[LAK] rock-salt lanthanum monophosphide [Fm-3m, No. 225]: lattice constant a = 6.134 Å [expt.: a = 6.01 Å (rock-salt)]
[revPBE+D3] CeCu2Si2 [I4/mmm, No. 139]: net moment = 0.00 μB per atom
[BLYP] cubic caesium lead chloride [Pm-3m, No. 221]: energy of formation = -1.62 eV per atom
[optB86b-vdW] manganese(II) aluminate spinel: volume = 9.9 Å³ per atom
[revPBE] iron(II) metasilicate [Pbca, No. 61]: elastic constant C33 = 228 GPa, elastic constant C44 = 19.6 GPa, elastic constant C66 = 24.0 GPa
[revTPSS] AgPd(IO3)3 [P-1, No. 2] (remark: it relaxed far from the starting structure): lattice constant a = 7.183 Å, lattice constant b = 8.989 Å, lattice constant c = 7.853 Å, cell angle α = 65.98 degrees, cell angle β = 86.04 degrees, cell angle γ = 92.05 degrees
[G0W0@PBE] Pb2Nb2O3(SeO3)4 [C2/c], on the r2SCAN structure: computed least direct gap = 4.59 eV
[optB88-vdW] EuBiW2O9 [Pnma, No. 62]: spin moment of Eu = 5.98 μB
[PBEsol] neodymium ferrite [Pnma, No. 62] (remark: 4f levels left out): computed least direct gap = 0.45 eV [expt.: optical gap 2.06 eV (orthorhombic)]
[G0W0@HSE06] γ-bismuth tungsten oxide, at the r²SCAN equilibrium geometry: computed band gap = 3.91 eV
[r²SCANh] tetragonal barium dicarbide [I4/mmm, No. 139]: computed band gap = 2.67 eV
[r²SCAN] fluorite-type AuGa2: volume = 18.9 Å³ per atom [expt.: volume 18.57 Å³/atom (diffraction)]
[B3LYP] trimolybdenum heptaantimonide [Im-3m, No. 229]: Debye temperature = 256 K [expt.: Debye temperature 283 K (polycrystal, calorimetric, relaxation calorimetry)]
[PBE+U] terbium manganite [Pnma, No. 62] (remark: 4f levels left out): computed least direct gap = 0.59 eV [expt.: smallest direct gap 1.7 eV (single crystal, 295 K, ellipsometry)]
[revPBE+D3] BeAlSiO4(OH) [P2_1/c, No. 14]: isotropic shear modulus = 93.2 GPa, isotropic Young's modulus = 230 GPa, isotropic Poisson's ratio = 0.234, elastic constant C11 = 275 GPa, elastic constant C12 = 79.2 GPa, elastic constant C13 = 95.4 GPa
[revPBE] Ag3VO4 [C2/c]: energy of formation = -1.05 eV per atom